DFT results

At the HSE06 hybrid DFT level, calcite-type AlBO3 shows a density of 3.609 g/cm³, an average nearest-neighbor distance ⟨d_NN⟩ of 1.485 angstrom, a lattice parameter a of 4.460 angstrom, a c-axis length of 13.75 angstrom and an average of the 6 shortest interatomic distances from the Al site of 1.924 angstrom. Experimentally, it has a = 4.464, c = 13.745 Å (diffraction).

According to HSE06+D3, C6H6Se4 in P21 has a density of 2.752 g/cm³, an average nearest-neighbor distance ⟨d_NN⟩ of 1.335 angstrom, a lattice parameter a of 6.657 angstrom, a cell length b of 9.556 angstrom, a c-axis length of 7.655 angstrom and a conventional unit-cell parameter β of 102.5 °.

According to HSE06 hybrid DFT, Al2PoTe2 in Imm2, #44 has a density of 5.156 g/cm³, an average nearest-neighbor distance ⟨d_NN⟩ of 2.647 angstrom, a lattice parameter a of 4.201 angstrom, a cell length b of 12.86 angstrom, a c-axis length of 6.176 angstrom and an average of the 2 shortest interatomic distances from the Po site of 2.635 angstrom.

According to r2SCAN meta-GGA, Fe2ZnAl in I4/mmm, #139 (↑↓↑↓ spin stacking of (110) planes) has a density of 6.691 g/cm³ and an average nearest-neighbor distance ⟨d_NN⟩ of 2.528 angstrom.

At the r2SCAN meta-GGA level, LaLu5Ru4Ni2 in I4/mmm, #139 shows a density of 11.42 g/cm³, an average nearest-neighbor distance ⟨d_NN⟩ of 2.862 angstrom, a lattice parameter a of 4.743 angstrom, a c-axis length of 19.85 angstrom and an average of the 14 shortest interatomic distances from the La site of 3.130 angstrom.

According to r2SCAN meta-GGA, InGa4P3Bi2 in R3m, #160 has a density of 5.827 g/cm³, an average nearest-neighbor distance ⟨d_NN⟩ of 2.490 angstrom, a lattice parameter a of 4.167 angstrom, a c-axis length of 51.42 angstrom and an average of the 4 shortest interatomic distances from the P site of 2.495 angstrom.

At the r2SCAN meta-GGA level, Pd6TlSb in P4/mmm, #123 shows a density of 12.21 g/cm³, an average nearest-neighbor distance ⟨d_NN⟩ of 2.830 angstrom, a lattice parameter a of 5.724 angstrom, a c-axis length of 4.006 angstrom and an average of the 12 shortest interatomic distances from the Tl site of 2.868 angstrom.

According to HSE06+D3, V2S5 in Pmmn, #59 has a density of 2.437 g/cm³, an average nearest-neighbor distance ⟨d_NN⟩ of 2.110 angstrom, a lattice parameter a of 4.271 angstrom, a cell length b of 13.73 angstrom, a c-axis length of 6.094 angstrom and a mean distance between the S site and its first-shell neighbors of 2.248 angstrom. In experiments on V2S5 (phase not stated), the density is 3 g/cm³ (specific gravity).

According to r2SCAN meta-GGA, cubic ScN ((001) plane strained biaxially by -0.5%) has a density of 4.301 g/cm³, an average nearest-neighbor distance ⟨d_NN⟩ of 2.244 angstrom, a minimum first-shell coordination distance d_min of N of 2.244 angstrom, a distance from N to its farthest first-shell neighbor of 2.261 angstrom and an ε_zz (z normal to the (001) plane) of 0.267 %. When unstrained ScN (Fm-3m) is measured, the density is 4.2 g/cm³.

According to DFT (PBEsol), Fe2MnPdNi4 in P4/mmm has a density of 9.255 g/cm³, an average nearest-neighbor distance ⟨d_NN⟩ of 2.499 angstrom, a lattice parameter a of 3.571 angstrom, a c-axis length of 7.144 angstrom and an average of the 12 shortest interatomic distances from the Mn site of 2.502 angstrom.

At the r²SCAN+D3(BJ) level, VW3Se7Te in P3m1, #156 shows a density of 8.434 g/cm³, an average nearest-neighbor distance ⟨d_NN⟩ of 2.533 angstrom, a lattice parameter a of 3.331 angstrom, a c-axis length of 26.29 angstrom and an average of the 6 shortest interatomic distances from the V site of 2.563 angstrom.

According to r2SCAN meta-GGA, LiAgVF6 in P312, #149 has a density of 4.316 g/cm³, an average nearest-neighbor distance ⟨d_NN⟩ of 1.948 angstrom, a lattice parameter a of 5.188 angstrom, a c-axis length of 4.617 angstrom and an average of the 6 shortest interatomic distances from the Ag site of 2.327 angstrom.